According to SevenNet-l3i5 (machine-learned potential), the (100) surface plane of calcium manganese sulfide CaMn5S6 in C2/m (slab thickness = 16.6 Å) (remark: not the ground state) has a specific surface energy of 0.47 J m-2.
At the PBE+D3(BJ) level, the (110) surface of CsRbCl2 in P4/mmm (6.7 Å film) shows a calculated direct gap E_g,dir of 4.575 eV.
At the LDA level, a two-dimensional structure of MoTe4Br in P-1 (1-layer slab) shows an average electron effective mass of 0.33 m_0.
At the LDA level, a two-dimensional structure of ordered Hf0.5Zr0.5S2 in C2/m (1-layer slab) (remark: doubtful) shows an average electron effective mass of 0.44 m_0.
According to PBE, the (110) surface of Na2Te in Fm-3m (7.8 Å film) has a mean nearest-neighbour distance of 3.100 angstrom, a film thickness (nucleus to nucleus) of 5.183 angstrom and a shortest interatomic distance of 3.076 angstrom.
According to MACE-MPA-0 (machine-learned potential), substitutional Cl on the S site (site 3 of 4) in vanadium tungsten niobium sulfide VW2NbS8 in Pmm2 (substitution level 1/16) (remark: doubtful: it includes the strain energy of another functional's geometry) has a ΔE_sub of 0.89 eV.
At the r2SCAN level, substitutional C on the N site (site 4 of 5) in tantalum chromium vanadium nitride Ta2CrV2N5 in P3m1 (20% C-doped) shows a DOS near E_F (about ±0.4 eV) of 0.401 states/eV per atom.
According to r²SCAN+D3(BJ), a two-dimensional structure of GeCrTe3 in R-3 (1-layer slab) has a mean nearest-neighbour distance of 2.585 angstrom, a vertical height h between the lowest and highest atoms of 3.472 angstrom and an a-axis length of 6.851 angstrom.
According to PBEsol+D3, In3GaP4 in P-43m has a K_0 of 75 GPa.
At the PBEsol level, the D022-ordered Ni3Cr (100) surface (slab thickness = 3.5 Å) (remark: not the ground state) shows a mean nearest-neighbour distance of 2.374 angstrom, a film thickness (nucleus to nucleus) of 1.708 angstrom and a shortest interatomic distance of 2.366 angstrom.
According to PBE+D4, the rhombohedral AlBiO3 (11-20) surface (slab thickness = 5.4 Å) has an ionisation energy of 4.33 eV.
At the r2SCAN level, a neutral H interstitial in AgTaO3 in R-3c (30-atom cell, from the pure elements) (remark: doubtful: it includes the strain energy of another functional's geometry) shows an E_form of 0.99 eV.
According to HSE06, C substituting for N (next to 1 P) in TiPN3 in Amm2 (1 in 18) has a calculated widest DOS gap near the Fermi level E_F of 1.335 eV, a calculated highest occupied to lowest unoccupied eigenvalue gap of 1.335 eV, a cell spin magnetic moment of 1 μB and a maximum local spin moment of 0.307 μB.
According to r²SCAN+rVV10, a two-dimensional structure of alpha-SnO in P4/nmm (1-layer slab) has an ionisation energy of 5.74 eV. Experiment gives SnO (P4/nmm) an ionisation energy of 4.65 eV (film, p-type, measured in air, photoelectron spectroscopy in air).
At the PBE level, a neutral missing C atom (site 2 of 2) in ordered Ge0.5Si2.5C in Pmm2 (32 atoms per supercell) shows a mean radial displacement of the defect's first coordination shell (positive outward) of -0.128 angstrom and a maximum host-atom displacement Δr_max of 0.802 angstrom.
According to rev-vdW-DF2, the (110) surface plane of Nb2Mo3 intermetallic in I4/mmm (slab thickness = 6.7 Å) has a calculated band gap of 0.00 eV.
According to r2SCAN, the (101) surface of Fe2B in I4/mcm (6.4 Å film) has a net spin moment of 1.62 μ_B/atom.
According to r2SCAN, the cobalt boride CoB in Pnma has a volume per atom of 7.6 Å3/atom. When it is measured, the volume is 7.86 Å³/atom (diffraction).
According to LDA, a neutral Ni-on-Ru antisite in RuNi intermetallic in R-3m (32 atoms per supercell) has a DOS near E_F (about ±0.4 eV) of 1.395 states/eV per atom.
At the LDA level, P substituting for Ge in Si2CGe in P3m1 (1 in 9) (remark: doubtful: it includes the strain energy of another functional's geometry) shows a ΔE_sub of -0.73 eV.
At the r2SCAN level, ordered W0.6Mo0.4 in Fmmm shows a ΔE_f of 0.00 eV atom⁻¹.
At the PBEsol level, a (11-20) film of AgCd (about 8 Å thick, with Au for the outermost Ag) shows a mean nearest-neighbour distance of 2.813 angstrom, a vertical height h between the lowest and highest atoms of 6.251 angstrom and a minimum distance d_min from a substitution site to any atom in the rest of the slab of 2.797 angstrom.
At the PBE level, SrCa2MgPb2 intermetallic in Pmn21 shows an a-axis length of 5.091 angstrom, a b-axis lattice constant of 8.177 angstrom, a unit-cell parameter c of 9.963 angstrom, a D_calc of 4.856 g/cm3, a mean nearest-neighbour distance of 3.105 angstrom and a shortest interatomic distance of 2.902 angstrom.
According to PBEsol, the ordered Mg0.6Cd0.4O (010) surface in Immm (slab thickness = 8.9 Å) has a mean nearest-neighbour distance of 2.152 angstrom, a film thickness (nucleus to nucleus) of 6.861 angstrom and a shortest interatomic distance of 2.083 angstrom.